Calculated properties

Compound; Symmetry; Case; Functional; Remark; E_vac − E_F [eV]; expt.
MoAs2; I4/mmm; (100) surface, 6.7 Å film; RPBE; -; 4.31; -
CrB-type YSi(100) surface; -; t_film = 8.6 Å; DFT (PBE); -; 3.69; -
BiFeI(100) surface; Pmn2₁; t_film = 3.7 Å; DFT (PBEsol); -; 4.17; -
dhcp Co(0001) surface; P6₃/mmc; t_film = 6.0 Å; r2SCAN meta-GGA; -; 5.06; Co (hcp, P63/mmc): work function 5.1 eV ((0001) face, 300 K, photoemission)
NiFeB₂(010) surface; Pmn2₁; t_film = 15.3 Å; DFT (PBEsol); doubtful; 4.51; -
Sb; -; (10-11) film, about 11 Å thick; PBE+D3(BJ); doubtful: a label or description may not fit the structure that was computed; 4.52; -
Ta₂HfC₃(001) surface; I4/mmm; t_film = 13.5 Å; rev-vdW-DF2; -; 3.93; -
CsCl-type RhMg(110) surface; Pm-3m; t_film = 11.0 Å; DFT (PBE); -; 4.31; -
AlHf₃N(110) surface; Cmcm; t_film = 12.6 Å; DFT (PBEsol); -; 3.50; -
SnBi; -; (001) film, about 10 Å thick, with Zn for the outermost Sn; DFT (PBEsol); -; 4.05; -
PtNi3; C2/c; (001) surface, 5.5 Å film; DFT (PBE); -; 5.07; -
Ag; -; (001) film, about 12 Å thick, with Pt for the outermost Ag; DFT (PBE); -; 5.75; -
IrTiSi₂(010) surface; Pmc2₁; t_film = 4.6 Å; DFT (PBEsol); -; 4.85; -
VS2; P-3m1; sheet, 2 layers; DFT (PBE); -; 5.51; -
rock-salt TaC(110) surface; -; t_film = 6.3 Å; optB88-vdW; -; 4.49; TaC (Fm-3m): work function 3.93 eV (298 K)
V2MnFe; P4/mmm; (110) surface, 6.0 Å film; DFT (PBEsol); -; 4.83; -